Task: estimate the HSEsol+SOC result for HfRh2Zn (P4/mmm).
Answer: N(E) within ~0.2 eV of E_F 0.108 states/eV per atom

Q: What does hybrid DFT (HSE06) give for B19 MoPt (-0.8% biaxial strain in the (010) plane)?
A: The N(E) within ~0.2 eV of E_F is 0.408 states/eV per atom, the Fermi velocity averaged over the Fermi surface is 5.612 10⁵ m/s, the E_strained − E_unstrained is 4.147 meV per atom and the avg. in-plane stress (+ = tension) is -5.739 GPa.

Q: What does hybrid DFT (HSE06) give for Ni3In (Pm-3m, No. 221) (+2.4% uniaxial strain along [001], other dimensions held)?
A: The net magnetic moment μ is 0.35 μB/atom.

Task: estimate the hybrid DFT (HSE06) result for Cd2Hg2SeSTe2 (Pm, No. 6).
Answer: CBM effective mass 0.05 m_0

Q: What does optB88-vdW give for HfTiSe4 (P2/m, No. 10)?
A: The volume is 23.8 Å³ per atom.

Q: What does DFT (r2SCAN) give for scheelite-type LuVO4 (+0.5% biaxial strain in the (110) plane)?
A: The lattice constant c is 11.05 Å, the theoretical density is 7.055 g cm⁻³, the mean nearest-neighbor separation is 1.819 Å, the minimum first-shell distance around V is 1.722 Å, the maximum distance from V to its first-shell neighbors is 1.727 Å and the out-of-plane strain normal to (110) is -0.457 %.
As measured, unstrained LuVO4 (zircon type, I41/amd) has a density of 6.23 g/cm³.

Task: estimate the DFT (r2SCAN) result for CuPN2 (I-42d, No. 122) (+2.25% uniaxial strain along [110]) (remark: without LO-TO splitting).
Answer: highest-frequency Γ mode without LO–TO splitting 1025 cm-1

Task: estimate the DFT (PBEsol) result for TaSi (Pnma, No. 62) (-1% uniaxial strain along [001]).
Answer: volume 15.0 Å³ per atom

Q: What does DFT (r2SCAN) give for LuRu2 (Fd-3m, No. 227)?
A: The formation energy per atom is -0.36 eV atom⁻¹.

Task: estimate the DFT (PBEsol) result for Ca3SnTe4 (Pm-3m, No. 221).
Answer: theoretical density 4.959 g cm⁻³, mean nearest-neighbor separation 3.154 Å, cell length a 6.307 Å, average distance from Sn to its 6 nearest neighbors 3.154 Å and average distance from Ca to its 6 nearest neighbors 3.154 Å

Q: What does DFT (r2SCAN) give for Hg3PtSn8 (Pm-3m, No. 221) (remark: without LO-TO splitting)?
A: The highest-frequency Γ mode without LO–TO splitting is 128 cm-1.

Task: estimate the hybrid DFT (HSE06) result for Ta5Ru (Cmmm).
Answer: calculated VBM–CBM gap 0.00 eV

Q: What does DFT (r2SCAN) give for SrMnRuP2 (I-4m2, No. 119) (remark: not the ground state; doubtful: it relaxed to a cell whose proportions differ from the given one's by over 8%; without LO-TO splitting)?
A: The highest-frequency Γ mode without LO–TO splitting is 348 cm-1.

Task: estimate the DFT (r2SCAN) result for TaVNb2W2C6 (Amm2, No. 38).
Answer: calculated VBM–CBM gap 0.00 eV

Task: estimate the DFT (PBEsol) result for half-Heusler NbRuSb (F-43m, No. 216).
Answer: formation energy per atom -0.41 eV atom⁻¹

Task: estimate the MACE-MPA-0 (machine-learned potential) result for TiNiCuAl (F-43m).
Answer: Voigt–Reuss–Hill shear modulus 59.51 GPa, isotropic Young's modulus in the Voigt–Reuss–Hill (VRH) scheme 157.7 GPa, C11 187.8 GPa, C12 131.4 GPa, C44 97.60 GPa and Poisson's ratio (Voigt–Reuss–Hill average) 0.325

Task: estimate the DFT-LDA result for Zn2OCl2 (P-3m1, No. 164).
Answer: hole effective mass (harmonic mean over directions) 0.920 m_0, Voigt–Reuss–Hill shear modulus 16.05 GPa, isotropic Young's modulus in the Voigt–Reuss–Hill (VRH) scheme 43.38 GPa, C11 121.1 GPa and C12 77.36 GPa

Task: estimate the vdW-DF3-opt1 result for ScMo5 (C2/m, No. 12) (+1.5% biaxial strain in the (001) plane).
Answer: N(E) within ~0.2 eV of E_F 0.680 states/eV per atom, E_strained − E_unstrained 8.662 meV per atom and avg. in-plane stress (+ = tension) 5.663 GPa

Q: What does DFT (PBEsol) give for BaMn2Bi2 (I4/mmm, No. 139) (at 1.5 GPa)?
A: The N(E) within ~0.2 eV of E_F is 0.152 states/eV per atom and the maximum local spin moment is 3.752 μB.
In experiments on BaMn2Bi2 (I4/mmm), the ordered moment is 3.83 μB (for Mn, at 4 K, by neutron diffraction, on a single crystal).

Q: What does HSEsol give for In4GaSb5 (I-4, No. 82)?
A: The calculated smallest direct gap is 0.238 eV.
Experiment gives Ga0.2In0.8Sb (alloy, F-43m) a band gap of 0.23 eV (polycrystal, 300 K, electrical and optical).

Task: estimate the DFT (r2SCAN) result for MgCd3Sn2O8 (R-3m, No. 166).
Answer: CBM effective mass 0.21 m_0

Task: estimate the DFT (r2SCAN) result for NaGaSe2 (P-3m1).
Answer: κ_L along the c axis at 300 K 1.404 W/m-K

Task: estimate the hybrid DFT (HSE06) result for BaPd2Si (R-3m, No. 166).
Answer: formation energy per atom -0.79 eV atom⁻¹

Task: estimate the DFT (PBEsol) result for Sc2SSe2 (Immm) (-1.5% biaxial strain in the (001) plane).
Answer: volume 21.7 Å³ per atom